Simulation summary

With GGA-PBEsol, we obtain for MgZnO2 (space group P3m1) a total (electronic + ionic) dielectric constant of 7.6.
Calculations on CoCu2Al6 (space group P-3m1) with r²SCAN (remark: doubtful: it includes the strain energy of another functional's geometry) yield an E_form of -0.22 eV per atom.
With GGA-PBEsol, we obtain for LiPd2Sn (space group Fm-3m) a volume per atom of 15.3 A^3/atom. Measurements on it find a volume of 15.36 Å³/atom (diffraction).
With HSE, we obtain for Al2PN (space group P-4m2) a calculated Eg of 0.00 eV.
With GGA-PBEsol, we obtain for BaCaZr2O6 (space group Amm2) a calculated smallest direct gap of 3.671 eV.
With HSE, we obtain for niobia (Nb2O5) (space group Cmmm) a calculated Eg of 2.75 eV. When Nb2O5 (U3O8 type) is measured, the band gap is 3.3 eV.
Calculations on a sheet of TaZrTiS6 with PBE+rVV10L yield a calculated Eg of 0.00 eV.
Calculations on LaAu2 (space group Imma) with GGA-PBEsol yield an E_form of -0.79 eV per atom.
With r²SCAN, we obtain for Cd3HgZn2S6 (space group Cm) a distance from sulfur to the closest atom in its first coordination shell of 2.339 Å and a d_max from S to its first coordination shell of 2.589 Å.
Calculations on Sr3P2As4Cl4 (space group P3m1) with rev-vdW-DF2 (remark: doubtful) yield a D(E) averaged from about 0.4 eV below to about 0.4 eV above EF of 0.431 states/eV per atom.
With DFT-LDA, we obtain for ZrSi2O6 (space group C222) (-1.2% biaxial strain parallel to (001)) a strain energy of 1.579 meV/atom and a half-trace of the in-plane stress tensor (compression negative) of -1.120 GPa.
Calculations on MgSnSiO5 (space group Amm2) (under uniaxial strain of +0.8% in the [001] direction) with r²SCAN yield a volume per atom of 11.1 A^3/atom.
With r²SCAN, we obtain for iridium (Ir) a B0 of 378 GPa. As measured, it has a bulk modulus of 370 GPa (polycrystal, 298 K).
With GGA-PBE, we obtain for TiAlN (space group P31m) a volume per atom of 11.8 A^3/atom.
With MACE-MPA-0 (machine-learned potential), we obtain for TiVO4 (space group Cmmm) (+1% biaxial strain parallel to (001)) a volume per atom of 10.7 A^3/atom.
Calculations on Pb2TiSnO6 (space group I4/m) (at 8 GPa) with revTPSS yield a calculated smallest direct gap of 2.357 eV.
Calculations on argutite (germanium oxide) (at 10 GPa) with GGA-PBEsol yield a lowest optical-branch frequency at the BZ center (negative for an imaginary mode) of 131.7 1/cm, an orientationally averaged electronic relative permittivity εr,∞ of 4.215, a static refractive index n(0) averaged over directions of 2.053 and a linear birefringence (e-ray index minus o-ray index) of 0.075. When GeO2 (P42/mnm) at ambient pressure is measured, the electronic permittivity is 4.4 (along c). When GeO2 (crystalline, 6-coordinated Ge, P42/mnm) at ambient pressure is measured, the refractive index is 2.016 (at 589 nm, mean over crystal directions if anisotropic). When GeO2 (hexagonal, P3121) at ambient pressure is measured, the size of the birefringence is 0.04.
With GGA-PBE, we obtain for Sr2HfRuO6 (space group P4/mmm) (-2.4% biaxial strain parallel to (100)) a lattice parameter c of 3.959 Å, a crystallographic density Dx of 7.082 g/cm³, a ⟨dNN⟩ of 2.147 Å, a distance from strontium to the closest atom in its first coordination shell of 2.792 Å, a d_max from Sr to its first coordination shell of 2.920 Å and a perpendicular strain ε⊥ along the (100) normal of 2.070 %.
With GGA-PBEsol, we obtain for Mg6N2PSb (space group P4/mmm) an E_form of -0.74 eV per atom.
Calculations on GeSi6 (space group R3m) with GGA-PBEsol yield a volume per atom of 20.4 A^3/atom.
With GGA-PBEsol, we obtain for La2S2Te (space group I4/mmm) (at 4 GPa) (remark: doubtful) a conduction-band effective mass of 0.44 m_e.
Calculations on CuPt-ordered InGaAs2 (space group R3m) (+2.4% biaxial strain in the (0001) plane) with GGA-PBEsol yield a volume per atom of 26.4 A^3/atom.
With PBE+D3, we obtain for Ca3Sr (space group P63/mmc) an E_form of 0.02 eV per atom.
Calculations on RbKLa2Te4 (space group C2/m) (under uniaxial strain of +0.5% in the [001] direction) with MACE-MPA-0 (machine-learned potential) yield a volume per atom of 41.1 A^3/atom.
With DFT-LDA, we obtain for dimanganese arsenide (Mn2As) (space group P4/nmm) (under uniaxial strain of -1.2% in the [110] direction) a calculated Eg of 0.00 eV.
With GGA-PBE, we obtain for Ga5C3N (space group P63mc) a calculated Eg of 0.35 eV.
Calculations on NaSc2AuO4 (space group C2/m) with SevenNet-0 (machine-learned potential) yield a B0 of 116 GPa.
With GGA-PBE, we obtain for MnNbCl6 (space group P-31m) a largest atomic spin magnetic moment of 4.490 μB.
With GGA-PBE, we obtain for Y2Sc3N5 (space group C2/m) (+1.5% biaxial strain parallel to (001)) a length of lattice vector a of 11.13 Å, a b-axis length of 3.347 Å, a lattice parameter c of 8.084 Å, a crystallographic density Dx of 4.873 g/cm³, a ⟨dNN⟩ of 2.281 Å and a distance from scandium to the closest atom in its first coordination shell of 2.251 Å.
With WC, we obtain for CoCu3AgCd3 (space group P4mm) (remark: not the ground state) a net magnetic moment μ of 0.17 μ_B/atom.
With PET-OMat-S (machine-learned potential), we obtain for LiH2OCl (space group Cmcm) (+1.5% biaxial strain in the (100) plane, other dimensions held) (remark: without LO-TO splitting) a maximum zone-center phonon frequency (no LO-TO splitting) of 3407 1/cm.
Calculations on Na2MnCl4 (space group Pbam) with GGA-PBE yield a volume per atom of 23.2 A^3/atom. In the lab, Na2MnCl4 (Pbam) shows a volume of 22.66 Å³/atom (diffraction).